First-principles data

Compound, Symmetry, System, Method, Remark, Result, measured
tetragonal Na5InF8, "I-4, #82", -, PET-MAD-S 1.6 (machine-learned potential), -, elastic Debye temperature θD 353.3 K, -
ScHOSe, P21/m, on the lattice of LuHOSe, r2SCAN, -, elastic Debye temperature θD 355.4 K, -
trigonal Ba3CaRu2O9, "P-3m1, #164", -, PBEsol, -, ΔEf -2.22 eV per atom, -
Na4MgSi2Se6, C2, -3% uniaxial strain along [100], MS1, -, effective mass of electrons 0.76 m0, -
tetragonal zircon BiVO4, I41/amd, +0.75% uniaxial strain along [001], HSEsol, -, calculated Eg^dir 3.791 eV, -
BeHgZnCdS4, Cm, -, BEEF-vdW, -, ΔEf -0.63 eV per atom, -
In2AlAs3, Cm, -, SevenNet-0 (machine-learned potential), -, Voigt–Reuss–Hill shear modulus 21.20 GPa; VRH-averaged elastic modulus E 55.60 GPa; polycrystalline Poisson's ratio ν (Hill average) 0.311; empirical Vickers hardness estimate 3.201 GPa; polycrystalline longitudinal sound velocity 3.996 km s⁻¹; transverse acoustic velocity vT in polycrystalline form 2.092 km s⁻¹, -
hexagonal lutecium, "P63/mmc, #194", -, SevenNet-l3i5 (machine-learned potential), -, atomic volume 29.5 Å3/atom, volume = 29.69 Å³/atom (diffraction)
tetragonal AgLiCdSiSe4, "I-4, #82", -, PET-OMat-S (machine-learned potential), -, bulk modulus K 39 GPa, -
tetragonal Sc5Ag4Zn, "P4/mmm, #123", -, MACE-MPA-0 (machine-learned potential), -, ΔEf -0.30 eV per atom, -
CaSiSe3, Pm-3m, -, GAM, -, atomic volume 24.1 Å3/atom, -
triclinic C8H6N2O2S4, "P-1, #2", P = 2 GPa, HSE06+D3, -, maximum first-shell bond length around sulfur 1.736 Å; (V − V0)/V0 -11.61 %, -
trigonal Ta2MoS2Se4, "P3m1, #156", -, MS0, -, N(E) within ~0.2 eV of EF 0.512 states/eV per atom, -
tetragonal Mg4ZrTiFe2Rh8, "I4/mmm, #139", -, PBEsol, -, D_calc 8.434 g/cc; mean nearest-neighbour distance 2.631 Å; unit-cell parameter a 6.125 Å; c 12.29 Å; mean Ti-site bond distance (CN = 8) 2.643 Å, -
CoRu3Cu4, P4mm, -, PBEsol, -, atomic volume 12.1 Å3/atom, -
rhombohedral Pb2SeBr2, "R-3m, #166", uniaxial strain ∥ [1-100]: -3.6%, rev-vdW-DF2, -, hole effective mass mh* harmonically averaged over directions 0.499 m0; strain-induced change in total energy 4.309 meV/atom; stress along the uniaxial loading direction (positive for tension) -1.115 GPa, -
cubic UCoSb, "F-43m, #216", -, PBEsol, doubtful, polycrystalline Poisson's ratio ν (Hill average) 0.325; polycrystalline longitudinal sound velocity 4.208 km s⁻¹, -
rhombohedral ScGaB2O6, "R-3, #148", -, HSE06, doubtful, hole effective mass mh* harmonically averaged over directions 2.038 m0, -
orthorhombic Zr2Ti4FeAs2, "Amm2, #38", -, r2SCAN, -, D_calc 6.326 g/cc; mean nearest-neighbour distance 2.596 Å; unit-cell parameter a 3.379 Å; lattice parameter b 12.47 Å; c 7.218 Å; average Ti-site bond length (first coordination sphere) 2.972 Å, -
monoclinic HfGeN2O, "Cc, #9", "(001) biaxial strain, ε∥ = -1.5%, ε⊥ = 0", mBJ, -, hole effective mass mh* harmonically averaged over directions 3.304 m0, -
orthorhombic RhCo3Ni2, "Amm2, #38", "biaxial ε∥ = +2.4%, (001) plane", PBEsol, -, N(E) within ~0.2 eV of EF 0.912 states/eV per atom; spin polarization around the Fermi energy -58.41 %; maximum local spin moment 1.814 Bohr magnetons; avg. in-plane stress (+ = tension) 9.040 GPa, -
TaCu, Pm-3m, -, PBEsol, -, atomic volume 14.7 Å3/atom, -
CaGa4O7, C2/c, +2.4% uniaxial strain along [100], r2SCAN, -, calculated Eg^dir 3.279 eV, -
vysotskite (PdS), P42/m, +2.4% uniaxial strain along [100], SevenNet-l3i5 (machine-learned potential), -, strain-induced change in total energy 1.924 meV/atom; stress along the uniaxial loading direction (positive for tension) 1.481 GPa, -